Simulation summary

Task: estimate the GGA-PBEsol result for AlB2-type HfB2 (at 2.5 GPa) (remark: without LO-TO splitting).
Answer: highest Γ-point phonon frequency 830 cm^-1

Task: estimate the DFT-LDA result for CsCl-type LaCd [Pm-3m, No. 221] (remark: without LO-TO splitting).
Answer: highest Γ-point phonon frequency 106 cm^-1

Q: What does r²SCAN give for TiMoN [R3m, No. 160] (remark: without LO-TO splitting)?
A: The highest Γ-point phonon frequency is 580 cm^-1.

Task: estimate the r²SCAN result for WMoGe2Si2 [P4/mmm] (remark: without LO-TO splitting).
Answer: highest Γ-point phonon frequency 428 cm^-1

Q: What does r²SCAN give for YP [Fm-3m, No. 225] (remark: without LO-TO splitting)?
A: The highest Γ-point phonon frequency is 237 cm^-1.

Q: What does r²SCAN give for Lu [P63/mmc] (at 4 GPa) (remark: without LO-TO splitting)?
A: The highest Γ-point phonon frequency is 142 cm^-1.

Task: estimate the GGA-PBEsol result for alpha-Hf (sheared by +4.5% between the [0001] and [11-20] axes) (remark: without LO-TO splitting).
Answer: highest Γ-point phonon frequency 109 cm^-1

Q: What does GGA-PBEsol give for BeCdZnTe3 [P3m1, No. 156] (remark: without LO-TO splitting)?
A: The highest Γ-point phonon frequency is 464 cm^-1.

Q: What does PET-MAD-S 1.6 (machine-learned potential) give for LiBC [P63/mmc, No. 194] (at 3 GPa) (remark: without LO-TO splitting)?
A: The highest Γ-point phonon frequency is 1088 cm^-1.
In experiments on LiBC (P63/mmc) at ambient pressure, the highest zone-centre phonon is 1172 cm⁻¹ (powder, 295 K, micro-Raman).

Q: What does GGA-PBEsol give for PtCu3 [Pm-3m] (at 3 GPa) (remark: without LO-TO splitting)?
A: The highest Γ-point phonon frequency is 248 cm^-1.

Q: What does GGA-PBEsol give for Ta3TiC4 [P4/mmm] (remark: without LO-TO splitting)?
A: The highest Γ-point phonon frequency is 696 cm^-1.

Task: estimate the RPBE result for ordered Cd0.5Zn0.5S [P-4m2, No. 115] ((001) in-plane biaxial strain of +1.2%) (remark: without LO-TO splitting).
Answer: highest Γ-point phonon frequency 276 cm^-1